SrZn(CO3)2 (R-3) by HSE06 => calculated VBM–CBM gap 6.12 eV
Ti2AlB2 (Cmmm) by r2SCAN => formation energy from the elements -0.82 eV per atom
CeCuSn (P6$_{3}$/mmc) by r2SCAN => V/N 24.4 Å³ per atom [observed: volume = 23.84 Å³/atom (diffraction)]
Sc$_{6}$WO$_{12}$ (R-3) by r2SCAN => V/N 11.3 Å³ per atom [observed: volume = 11.64 Å³/atom (diffraction)]
Hf$_{2}$S$_{3}$ (C2/m) by LDA => density 8.11 g/cm³, formation energy with respect to competing phases -7 meV/atom, DOS(E$_{F}$) 0.37 per eV per atom
Cu$_{24}$P$_{8}$TeSe$_{16}$S$_{15}$ (P1) by r²SCANh => net spin moment 0.00 Bohr magnetons per atom
Cu$_{2}$CoO$_{5}$(10-1) slab (C2/c) by r2SCAN (remark: on (10−1), next to O) => r2SCAN dissociative adsorption energy of H$_{2}$ (adjacent fragments) -3.59 eV
Y$_{2}$Ir$_{3}$Ge$_{5}$(010) slab (Ibam) by r2SCAN (remark: on (010), next to Ge) => r²SCAN barrier height E$_{b}$ for dissociative chemisorption of gaseous H$_{2}$ 0.16 eV, kinetic barrier to dissociation of surface-bound H$_{2}$ with the r2SCAN meta-GGA 0.40 eV, transition-state energy E$_{TS}$ for dissociative adsorption of H$_{2}$ (r²SCAN) 0.16 eV, r2SCAN dissociative adsorption energy of H$_{2}$ (adjacent fragments) -0.68 eV